Computed values

| Formula | Space group | Case | lab value | Functional | Remark | Result |
|---|---|---|---|---|---|---|
| orthorhombic Nb6WAl | Cmmm | - | - | PBEsol | - | lowest optical-branch frequency at the BZ center (negative for an imaginary mode) 121.2 cm⁻¹; dimensionless electron–phonon coupling λ_el-ph 0.475; electron mean free path λ (300 K) 4.482 nm |
| tetragonal YScZn2 | P4/mmm | - | - | r2SCAN | - | bulk resistivity at room temperature 36.8 μΩ·cm |
| LiZn2AlSe4 | I-42m | - | - | HSE06 | - | calculated band gap 3.05 eV |
| SrCuSeF | P4/nmm | on the lattice of SrCuSF | SrCuSeF (P4/nmm): optical gap 2.8 eV (at an unstated temperature, by optical transmission, on a film) | HSE06 | - | calculated band gap 2.92 eV |
| half-Heusler CoNbSb | - | using the CoZnSb cell parameters | - | PBEsol+SOC | - | D(E) averaged from about 0.2 eV below to about 0.2 eV above E_F 1.451 states/eV per atom; largest single-site spin moment (m_max) 0.001 μB |
| BeZnS2 | Pmc21 | - | - | optB88-vdW | - | volume 17.1 Å³/atom |
| rhombohedral Cs4BeBi2 | R-3m | - | - | PBEsol | - | E_form -0.30 eV/atom |
| tetragonal GdIr2Ga2 | I4/mmm | +2% uniaxial deformation along [001], cell otherwise fixed | - | r2SCAN | without LO-TO splitting | top zone-centre optical mode 250 cm⁻¹ |
| hexagonal ordered Hf0.5Ti0.5B2 | P6/mmm | - | - | PBEsol | - | phonon resistivity ρ_ph perpendicular to c at T = 300 K 5.067 μΩ·cm; c-axis electron-phonon resistivity at 300 K 7.636 μΩ·cm; dimensionless electron–phonon coupling λ_el-ph 0.112; electron mean free path λ (300 K) 42.17 nm |
| monoclinic KNaYScSe4 | P2/m | - | - | HSE06 | - | calculated band gap 2.49 eV |
| BaInAlTe4 | P4/nbm | - | - | r2SCAN | without LO-TO splitting | top zone-centre optical mode 319 cm⁻¹ |
| cubic Mg2NiCu | Fm-3m | - | - | LDA | - | volume 13.8 Å³/atom |
| orthorhombic Hf2V2CN2 | Imm2 | - | - | HISS | - | volume 11.7 Å³/atom |
| hexagonal AgCl | P63/mmc | - | AgCl (Fm-3m): volume 21.33 Å³/atom (diffraction) | HISS | - | volume 21.7 Å³/atom |
| ZrSn2Se4Te2 | P3m1 | +1.5% biaxial strain in the (0001) plane | - | r2SCAN+D3(BJ) | without LO-TO splitting | top zone-centre optical mode 240 cm⁻¹ |
| cubic VZn3 | Fm-3m | - | - | HSE06 | - | lowest optical-branch frequency at the BZ center (negative for an imaginary mode) 154.5 cm⁻¹ |
| LaSH | P-6m2 | - | - | HSE06 | - | volume 18.1 Å³/atom |
| spinel Si3N4 | - | shear strain of +1.8% between the [001] and [110] directions | unstrained Si3N4 (cubic spinel, Fd-3m): band gap 4.8 eV (powder, soft X-ray absorption and emission spectroscopy) | HSE06 | - | calculated band gap 4.58 eV |
| W2STe2Se | Cm | - | - | optB88-vdW | doubtful | harmonic average of the effective mass of holes over crystal directions 1.054 mₑ |
| orthorhombic MgIr3 | Imm2 | (001) in-plane biaxial strain of -2.25% | - | PET-OMat-S (machine-learned potential) | - | lowest optical-branch frequency at the BZ center (negative for an imaginary mode) 114.5 cm⁻¹ |
| C14 Be2W | P63/mmc | - | - | r2SCAN | - | D(E) averaged from about 0.4 eV below to about 0.4 eV above E_F 0.222 states/eV per atom |
| orthorhombic TaMo3Ni2 | Fmm2 | - | - | RPA@r2SCAN | - | E_form 0.01 eV/atom |
| triclinic Ru3As7P5 | P1 | - | - | r2SCAN | - | lowest optical-branch frequency at the BZ center (negative for an imaginary mode) 125.2 cm⁻¹ |
| tetragonal Ti2CuAl | P4/mmm | - | - | SOGGA11 | without LO-TO splitting | top zone-centre optical mode 330 cm⁻¹ |
| trigonal Ga2NAs | P3m1 | +1% (0001) biaxial strain, out-of-plane dimension fixed | - | rMS-RPBEl | - | D(E) averaged from about 0.2 eV below to about 0.2 eV above E_F 0.140 states/eV per atom; strain-induced change in total energy 2.125 meV/atom; mean in-plane stress σ_∥ (positive = tensile) 1.695 GPa |
| tetragonal YSc2Rh3 | P4/mmm | - | - | PET-OMAD-S (machine-learned potential) | - | elastic constant C44 48.37 GPa; VRH Poisson's ratio 0.349; longitudinal sound velocity v_l (polycrystalline) 4.869 km/s; v_t (polycrystal) 2.347 km/s; elastic Debye temperature θ_D 304.5 K |
| cubic FrCsAgScCl6 | F-43m | - | - | PBEsol | - | incompressibility 32 GPa |
| orthorhombic KTlS3 | Cmc21 | shear strain of +3.38% between the [001] and [010] directions | - | r2SCAN | doubtful | mean clamped-ion dielectric constant 5.897; n_∞ (orientational average) 2.428 |
| stannite Cu2CdGeSe4 | I-42m | +1.6% uniaxial strain along [100] | - | BEEF-vdW | - | volume 24.7 Å³/atom |
| Al6P3As2Sb | Pmm2 | on the lattice of Ga6P3As2Sb | - | EV93 | - | calculated smallest direct gap 1.393 eV |
| tetragonal LaLuCu2O2Te2 | P4mm | - | - | HSE06 | - | E_form -1.99 eV/atom |
| rhombohedral Sn2Ge3S2Se3 | R3m | -1.5% strain applied along the [0001] axis | - | r2SCAN | - | mean transverse normal strain 0.345 % |